LDA gives GaAlBSb3 [C2221] a CBM effective mass of 0.27 m_e. PBEsol gives Ti2BiSbAs2 [Cm] a V/N of 19 Å^3/atom. WC gives HgGaAsS [R3m] (remark: doubtful: it includes the strain energy of another functional's geometry) an E_f of -0.3 eV per atom. r2SCAN predicts that silver lead oxide (Ag2PbO2) [C2/c] (+2.4% (010) biaxial strain, out-of-plane dimension fixed) has a lowest ω_opt(Γ) (< 0 if imaginary) of 37.51 cm^-1, a one-third of the trace of the high-frequency dielectric tensor of 6.556 and a direction-averaged n(0) of 2.561. In experiments on unstrained MgGeN2 (Pna21), the density is 4.41 g/cm³ (X-ray density, X-ray powder diffraction). r2SCAN gives MgGeN2 [R3m] ((10-10) in-plane biaxial strain of +3%) a c-axis lattice parameter of 16.64 Å, a mass per unit volume of 4.174 g/cm^3, a mean nearest-neighbor separation of 1.882 Å, a shortest bond length from Ge to its first coordination sphere of 1.772 Å, a distance from Ge to its farthest first-shell neighbor of 1.772 Å and an ε_⊥ (normal to the (10-10) plane) of -1.775 %. HSE06 predicts that Ca2Mg2Au4AlGa [C222] ((010) in-plane biaxial strain of -4.5%) has a lowest ω_opt(Γ) (< 0 if imaginary) of 22.54 cm^-1. PBEsol predicts that scandium aluminum nitride (ScAl5N6) [P31m] (remark: doubtful) has a hole effective mass (harmonic mean over directions) of 1.144 m_e. PBEsol gives Hf2W3CN4 [P3m1] a lowest ω_opt(Γ) (< 0 if imaginary) of 73.17 cm^-1, an e-ph resistivity at 300 K (I ∥ ab) of 30.62 micro-ohm cm, a phonon resistivity ρ_ph parallel to c at T = 300 K of 232.4 micro-ohm cm, a λ of 0.437 and a mean free path of electrons at 300 K of 4.543 nm. rev-vdW-DF2 predicts that Hf2Al intermetallic [P63/mmc] has a V/N of 20 Å^3/atom. LAK predicts that ScVB4 [P6/mmm] has a V/N of 9 Å^3/atom. r2SCAN predicts that CaGeO3 perovskite [Pnma] has a distance from Ca to its farthest first-shell neighbor of 2.600 Å. r2SCAN predicts that manganese platinum hydride (MnPtH6) [R-3] has an E_f of 0.0 eV per atom. PBEsol gives HfTi3Cu2 [P4mm] a V/N of 16 Å^3/atom. HSE06 predicts that CoV intermetallic [P4/mmm] has a near-Fermi-level density of states (DOS, window half-width ≈ 0.4 eV) of 0.844 states/eV per atom. LDA gives GeSe2 [P63mc] (-4.5% (0001) biaxial strain, out-of-plane dimension fixed) (remark: doubtful: it relaxed to a cell whose proportions differ from the given one's by over 8%) a near-Fermi-level density of states (DOS, window half-width ≈ 0.2 eV) of 0.284 states/eV per atom, an E(ε) − E(0) of 52.44 meV per atom and a direction-averaged in-plane stress σ_ip (positive for tension) of -9.615 GPa. LDA gives TiNiGa [P-62m] (-1% biaxial strain in the (10-10) plane) a near-Fermi-level density of states (DOS, window half-width ≈ 0.2 eV) of 0.674 states/eV per atom. PBEsol predicts that RhNi intermetallic [P4/mmm] has an in-plane ρλ product of 4.090 10⁻¹⁶ Ω m² and a ρλ along the c-axis of 4.237 10⁻¹⁶ Ω m². LDA predicts that Ba3As3P3N8O6 [P1] (remark: doubtful: it includes the strain energy of another functional's geometry) has an E_f of -1.5 eV per atom. PBEsol predicts that calcium mercury zinc sulfide (Ca2HgZnS4) [R3m] has a hole effective mass (harmonic mean over directions) of 0.374 m_e. r2SCAN gives Si [Ia-3] (at 8 GPa) (remark: doubtful: differences from other cells or methods may come from unequal k-meshes, smearings or other settings) a lowest ω_opt(Γ) (< 0 if imaginary) of 166.5 cm^-1. r2SCAN-L predicts that CdPb2HgSTe3 [Pm] has an E_f of -0.4 eV per atom. r2SCAN+D3(BJ) predicts that mercury selenide (HgSe) [Pnma] ((100) in-plane biaxial strain of -0.75%) has a lowest ω_opt(Γ) (< 0 if imaginary) of 15.47 cm^-1. PET-OMat-S (machine-learned potential) gives ordered AlP0.75As0.25 [Amm2] ((010) in-plane biaxial strain of -1.5%) a V/N of 21 Å^3/atom. r2SCAN gives BaAs2 [C2/c] (remark: doubtful) an E_f of -0.9 eV per atom. r2SCAN predicts that titanium nickel silicide (TiNiSi4) [R-3m] ([11-20] axis strained uniaxially by +1.5%) has a near-Fermi-level density of states (DOS, window half-width ≈ 0.2 eV) of 0.328 states/eV per atom, an E(ε) − E(0) of 1.767 meV per atom and a uniaxial stress (tension positive) of 2.514 GPa. When HfC (Fm-3m) is measured, the shear modulus is 179 GPa (rock salt), the Young's modulus is 460 GPa, the C11 is 500 GPa, the C12 is 114 GPa (B1 NaCl, 298 K) and the C44 is 180 GPa (B1 NaCl, 298 K). PBEsol predicts that B1 HfC has a near-Fermi-level density of states (DOS, window half-width ≈ 0.4 eV) of 0.145 states/eV per atom, a Hill shear modulus of 192.7 GPa, a Young's modulus E in the Hill approximation of 462.0 GPa, an elastic tensor component C11 of 550.5 GPa, an elastic tensor component C12 of 108.2 GPa and an elastic tensor component C44 of 175.8 GPa. SOGGA11 gives V5Ag intermetallic [Cmmm] a V/N of 15 Å^3/atom. PBEsol predicts that BeCu2Br4 [I-42m] has a Θ_D (elastic) of 198.0 K. HSE06 gives NbCo2Al3 intermetallic [P4/mmm] a calculated band gap of 0.0 eV. r2SCAN predicts that TlGeP [P3m1] has a lowest ω_opt(Γ) (< 0 if imaginary) of 32.11 cm^-1. rVV10 gives α-O [C2/m] (at 1.5 GPa) (remark: doubtful) a V/N of 14 Å^3/atom. PBEsol+DMFT gives Mo2Ir [P-6m2] a maximum long-time d-shell magnetic moment in the paramagnetic phase of 0.096 Bohr magnetons, an instantaneous d-shell moment (maximum over sites) of 1.776 Bohr magnetons and a mass enhancement factor of 1.098.